First-principles data

According to PBEsol, the (100) surface of HfO2 (P42/nmc) (12.6 Å film) has an ionization potential (IP) of 5.54 eV. According to PET-OMat-S (machine-learned potential), L21 MnFe2Si has a volume per atom of 10.9 Å3/atom. In the lab, it shows a volume of 10.92 Å³/atom (diffraction). At the PBE level, LiAgTa2Te6 (lithium silver tantalum telluride) (C2/m, no. 12) shows a DOS near E_F (about ±0.4 eV) of 0.223 states/eV per atom. At the PBE level, the (11-20) surface of AgCrS2 (R3m) (5.2 Å film) shows a largest single-site spin moment (m_max) of 3.027 μB. According to PBEsol, the (110) surface of CsCl-type GdCd (Pm-3m) (21.0 Å film) has a magnetic moment of 3.76 Bohr magnetons per atom. According to LDA, the (11-20) facet of LiInO2 (lithium indium oxide) (R-3m, no. 166) (thickness t = 4.8 Å) (remark: doubtful: it includes the strain energy of another functional's geometry) has a surface energy γ of 1.66 J m-2. According to revTPSS, a (0001)-oriented slab of SiO2 (~9 Å thick, outermost O replaced by Se) has an electron affinity (EA) of 3.91 eV. According to PBE+D3(BJ), a nanosheet of TaSnSe4 (tantalum tin selenide) (P2/m, no. 10) (2 ML) has an energy of cleavage of 0.46 J m-2.